According to r2SCAN meta-GGA, CuSc2Ti in P4/mmm, no. 123 (ε_[001] = -1%, uniaxial) has a ⟨ε_⊥⟩ of 0.381 %.
According to AM05+SOC, Au2CoSn in P4/mmm, no. 123 has a DOS within ~0.2 eV of E_F of 1.278 states/eV per atom, a maximum local spin moment of 1.553 μ_B and a maximum absolute site-resolved orbital moment m_orb of 0.210 μ_B.
According to r2SCAN meta-GGA, ordered ZnS0.4Se0.2Te0.4 in C2/m, no. 12 has a formation energy per atom of -0.44 eV/atom.
At the Tersoff (force field) level, diamond cubic silicon shows a mean atomic volume of 20.0 Å³ per atom. In the lab, it shows a volume of 20.02 Å³/atom (300 K, diffraction).
According to AM05, Ba2Pt3AgSn4 in P-4m2 has a mean atomic volume of 24.0 Å³ per atom.
According to DFT-LDA, La4P2SbSe in P2/m, no. 10 (at the lattice parameters of La4AsP2Se) has a calculated band gap of 0.00 eV.
At the PET-OMat-S (machine-learned potential) level, B5InPSb5 in P3m1, no. 156 shows an elastic constant C11 of 159.8 GPa, an elastic constant C12 of 45.59 GPa, an elastic constant C13 of 20.90 GPa, an elastic constant C33 of 42.80 GPa and an elastic constant C44 of -14.46 GPa.
At the v2-sregTM level, Fe5NiPt4 in Pmmm, no. 47 shows a total magnetic moment per atom of 1.65 μB/atom.
At the CHGNet 0.3.0 (machine-learned potential) level, Al3Co3Ni2Ti2 in P4mm, no. 99 (ε_[100] = +3%, uniaxial) shows a mean atomic volume of 12.4 Å³ per atom.
According to r2SCAN meta-GGA, AlC2Nb5 in P-6m2, no. 187 has a density ρ of 7.163 g/cm^3, an average nearest-neighbor distance of 2.375 angstrom, a unit cell dimension a of 3.082 angstrom, a c lattice constant of 14.52 angstrom and an avg. 1NN shell distance (Nb site) of 2.628 angstrom.
At the r2SCAN meta-GGA level, aluminum titanate in Pnnm, no. 58 (at p = 20 GPa) shows a conduction-band effective mass of 2.02 m₀.
At the HSE06+D3 level, mercurous azide in P21/c, no. 14 (at p = 2 GPa) shows a unit cell dimension a of 3.523 angstrom, a c lattice constant of 6.177 angstrom, a density ρ of 6.379 g/cm^3, an average nearest-neighbor distance of 1.416 angstrom and a (V − V_0)/V_0 of -8.516 %. As measured, HgN3 (P21/c) has a = 3.579 Å (diffraction, on the paper's own axes).
According to r2SCAN meta-GGA, ordered PbHf0.5Ti0.5O3 in Fm-3m, no. 225 (remark: doubtful) has a conduction-band effective mass of 0.85 m₀.
At the HSE06 hybrid DFT level, MnS2 in R-3m (on the lattice of TiS2) shows a total magnetic moment per atom of 1.00 μB/atom.
According to HSE06 hybrid DFT, Fr2NaLiSe2 in P-4m2 (+1.5% uniaxial strain along [100]) has a calculated minimum direct band gap of 2.738 eV, a median energy of optical excitations of 6.453 eV, a strain energy per atom of 0.368 meV/atom and a uniaxial stress (tension positive) of 0.321 GPa.
According to rVV10, CuTaTe5 in Cmcm, no. 63 has a bulk elastic modulus of 30 GPa.
At the HISS level, Ge4Ir in P3121, no. 152 shows a mean atomic volume of 17.1 Å³ per atom.
According to r2SCAN meta-GGA, delafossite copper aluminum oxide in R-3m, no. 166 (ε = +3% along [1-100], all other strain components zero) has a strain energy per atom of 8.001 meV/atom and a uniaxial stress (tension positive) of 8.757 GPa.
At the GGA-PBEsol level, RhSbSe4 in C2/m, no. 12 (remark: doubtful: so small a gap may close between the k-points) shows a calculated band gap of 0.03 eV.
According to GGA-PBEsol, AgAu5Co in R3m, no. 160 (opposite spins on successive (0001) layers) (remark: doubtful) has a relative energy (reference: run with ferromagnetic initial moments) of 42.77 meV per Co atom.
At the GGA-PBEsol level, Al3Te4 in C2/m, no. 12 (at the lattice parameters of Sc3Te4) shows a DOS within ~0.2 eV of E_F of 0.243 states/eV per atom.
At the SevenNet-l3i5 (machine-learned potential) level, AgAl2Cu3Ga2Te8 in C2, no. 5 (under biaxial strain of +1.6% in the (001) plane) shows a strain energy per atom of 3.684 meV/atom and an average in-plane normal stress (+ tensile, − compressive) of 1.257 GPa.
At the TM level, CuLa3 in Imm2, no. 44 (remark: doubtful: it includes the strain energy of another functional's geometry) shows a formation energy per atom of 0.02 eV/atom.
At the r2SCAN meta-GGA level, Pd6PbSb in C2/m (C2/m order) shows a formation energy per atom of -0.34 eV/atom.
At the TPSS level, HfPtS3Te in P3m1 (+4.5% uniaxial strain along [0001], other dimensions held) shows a conduction-band effective mass of 0.65 m₀.
At the GGA-PBEsol level, Mo2NW in P63/mmc, no. 194 shows a DOS within ~0.2 eV of E_F of 0.684 states/eV per atom.
At the r2SCAN meta-GGA level, Ge5Se7Sn2 in R-3m, no. 166 shows a formation energy per atom of -0.21 eV/atom.
According to GGA-PBEsol, cinnabar cadmium telluride (sheared by +2.4% between the [11-20] and [0001] axes) (remark: doubtful: the gap is so narrow that the bands may be crossed or inverted) has a calculated minimum direct band gap of 0.182 eV. When unstrained CdTe (F-43m) is measured, the band gap is 1.45 eV (bulk).
At the GGA-PBEsol level, Cu2GeHgSeTe3 in Cm, no. 8 (+2.4% (001) biaxial strain, out-of-plane dimension fixed) shows a DOS within ~0.2 eV of E_F of 0.096 states/eV per atom, a strain energy per atom of 10.64 meV/atom and an average in-plane normal stress (+ tensile, − compressive) of 2.608 GPa.
According to GGA-PBEsol, Ta2Nb4As3Bi3 in Cm has a formation energy per atom of -0.14 eV/atom.
At the r2SCAN meta-GGA level, Ge2Pu in C2/c, no. 15 (ε_[001] = +0.75%, uniaxial) shows a DOS within ~0.4 eV of E_F of 1.004 states/eV per atom, a maximum local spin moment of 5.079 μ_B, a strain energy per atom of 0.260 meV/atom and a uniaxial stress (tension positive) of 0.475 GPa.
According to GGA-PBEsol, strontium pyrovanadate in C2/m, no. 12 (remark: doubtful) has a conduction-band effective mass of 2.11 m₀.